Calculated properties

the reaction Ru(CH3NC(CH3)NCH2)(Me-amd)(CO)2* → Ru(Me-amd)(CO)2* + CH3NC(CH3)NCH2* on Ru(0001) (Me-amd: N,N'-dimethylacetamidinate) was studied in optB88-vdW//rev-vdW-DF2 (remark: the same calculation in rev-vdW-DF2 missed its lab check; the barrier may be far too high, as the path may not begin at the reactant's lowest pose; no saddle, as the path falls straight to the products), where its E$_{max}$(proposed path) − E(adsorbed reactant) equals 0.35 eV.

Within r2SCAN with semicore states, a Zn atom (bonded to 4 O at 1.94 to 2.08 Å) in amorphous InGaZnO4 (cooled at 270 K/ps) (defect-free, quenched sample 1) (remark: such values missed their lab check; a learned potential made the glass) is found to have a ⁶⁷Zn quadrupolar coupling constant C_Q of 18.5 MHz.

The reaction O-H* + HBpin → O-B(pin)* + H2 (HBpin = pinacolborane) on amorphous SiO$_2$ with 4.1 OH/nm² (A = 1.45 nm² per cell) was studied in ωB97M-V//r2SCAN+rVV10 (remark: r2SCAN+rVV10 missed its lab check on barriers; one patch of a glass that a learned potential made; the slab has a lower form), where its barrier height measured from the adsorbed state equals 1.52 eV and its apparent activation energy relative to the separated reactants equals 0.48 eV.

Within r2SCAN+rVV10, MoS$_2$ (P6$_3$/mmc, hexagonal) (2H, uniaxial tensile stress along [2-1-10]) is found to have a transverse strain ε_[0001] under an applied tensile strain of 15% of -2.6 %.

The reaction MoO2Cl2 → MoO2Cl* + Cl* at a full inhibitor layer of acetylacetone (enol) (bound by Hacac + OH* → C5H7O2* + H2O; 3.3 per nm²) on amorphous HfO$_2$ with 6.7 OH/nm² (1.19 nm² surface unit cell, gas-phase pressure of 10 Pa) was studied in transition-state theory on r2SCAN+rVV10 (remark: not checked against measurements; from a constrained structure, not a true saddle; one patch of a glass that a learned potential made; the top may be a constrained point on the way into the layer; with estimated vibrations), where its log10 of the prefactor of the reaction from the adsorbed state in s⁻¹ at 400 °C equals 11.7 and its log10 of the first-order rate constant for reaction of the adsorbed species, in s⁻¹, at 400 °C equals 6.2.

Within PBEsol on rescaled r2SCAN geometries (VASP), interstitial Ar at the intrinsic stacking fault on (111) in Si (Fd-3m) (charge 0, relative to its lowest site in the bulk) (remark: not checked against measurements) is found to have a site energy ΔE for 6-fold Si coordination, 1.6 Å from the central plane of the planar defect of -1.571 eV.

HfCl4 adsorbed on a full inhibitor layer of butylphosphonic acid (bound by BuPO3H2 → PC4H10O3* + ½ H2; 5.9 per nm²), less one molecule per cell, on Mo(110) (clean surface) (A = 1.54 nm² per cell) was studied in transition-state theory on optB88-vdW//r2SCAN+rVV10 (remark: not checked against measurements; the reference layer relaxed to a lower form; with estimated vibrations), where its lg(k$_{des}$/s⁻¹), molecular desorption, T = 150 °C equals 11.5, its lg(k$_{des}$/s⁻¹), molecular desorption, T = 250 °C equals 12.5 and its lg(k$_{des}$/s⁻¹), molecular desorption, T = 350 °C equals 13.1.

Within RPBE, Cu-doped Ir Σ5 (210)[001] symmetric tilt grain boundary (fcc) (one solute per 0.83 nm² of boundary area) (remark: only its sign in r2SCAN was checked against measurements; the fracture surfaces are metastable) is found to have a ΔW$_{sep}$ per solute atom (Rice-Wang), solute at the most stable site of either fracture surface, negative for embrittlement of -1.10 eV.

Within hybrid DFT (HSE06), an O vacancy with added N near the interface of amorphous HfO2 on amorphous In3GaZn2O8 (6.4 Å into the amorphous In3GaZn2O8 from interface 1) (remark: one site in one model; this method missed its lab check) is found to have a 14N isotropic hyperfine interaction at the main spin-bearing atom, charge state 0 of 24.8 MHz.

The $\mathrm{H_{i}}$–$\mathrm{Si_{N}}$ pair in beta-Si$_3$N$_4$ (-1 charge state, spin-1/2, at the N site with 3 Si neighbors at an average distance of 1.74 Å, near-C1 symmetry) was studied in PBEsol on HSE06 geometries (remark: this charge is never the stable one), where its sum of H atomic spin populations equals 0.20 electrons, its sum of N atomic spin populations equals 0.23 electrons and its sum of Si atomic spin populations equals 0.56 electrons.

Within ωB97M-V//PBE0-D3(BJ), the gas-phase reaction PHCl2 → PCl2 + H is found to have a DH_298 (bond dissociation enthalpy) of 304.2 kJ/mol, a Gibbs energy change on reaction at 298 K and 1 bar of 271 kJ/mol, a Gibbs energy change on reaction at 500 K and 1 bar of 247 kJ/mol and a Gibbs energy change on reaction at 700 K and 1 bar of 223 kJ/mol.

the TS for the abstraction SiF$_4$ + CH$_3$ → SiF$_3$ + CH$_3$F in the gas phase (on the S = 1/2 spin surface) was studied in ωB97X-D3(BJ), where its magnitude of the imaginary vibrational frequency equals 974 cm⁻¹, its r(Si–C) for the extra bond linking the two reactants equals 3.25 Å, its Si-C Mayer bond order (extra bond between the reactants) equals 0.31, its Hirshfeld charge of the first reactant fragment equals -0.22 e and its spin density summed over the first reactant's atoms equals 0.66.

Cu$_2$HfIn (Fm-3m, cubic) was studied in RPBE, where its unit cell dimension a equals 6.4775 Å. Experimentally, it has a = 6.351 Å (single crystal, single-crystal X-ray diffraction).